Rb2Pb4O7 (space group P-1, No. 2) by r²SCAN → V/N 19.2 Å^3/atom
MgCdGe (space group P-62m) by r²SCAN → heat of formation -0.05 eV per atom
Zr4Os2N (space group Fd-3m), (111) surface by r²SCAN → specific surface energy 2.28 J m-2
BN (space group F-43m) by r2SCAN+rVV10 → V/N 5.9 Å^3/atom [measured: volume = 5.91 Å³/atom (diffraction)]
CuPd5Se8 (space group F-43m), (211) surface by r²SCAN → specific surface energy 0.57 J m-2
RbCd(NO3)Cl2 (space group P63/mmc, No. 194) by r2SCAN+rVV10 → m*_DOS,e 2.00 mₑ, density of states effective mass of holes mdh 14.63 mₑ, smallest vertical gap to the next band up among states near the conduction band edge 0.00 eV, smallest principal value of the conduction-band effective mass tensor 1.55 mₑ, m*e along the heaviest axis 4.42 mₑ, energy of the lowest opposite-spin conduction state above the conduction band minimum 0.00 eV
Ca2ZrO4 (space group Pbam) by HSE → computed smallest direct gap 5.47 eV, computed Eg^SOC 5.47 eV
(101) KNaSe surface (space group Pnma, No. 62) by r2SCAN+rVV10 → specific surface energy 0.44 J m-2